Simulation summary

formula & space group & case & expt. & theory & result \\
\hline
alpha-MoSi$_2$ & #139 & +2.4% uniaxial strain along [001] & unstrained MoSi2 (I4/mmm): volume = 13.42 Å³/atom (diffraction) & DFT (PBEsol) & volume 13.5 Å³ per atom \\
WSSe & P-3m1 & +2.4% biaxial strain in the (0001) plane & WSSe (P3m1): optical gap = 1.89 eV (film, 1 layer, 4 K, reflectance contrast and photoluminescence) & HSE06@PBE & calculated band gap 1.14 eV \\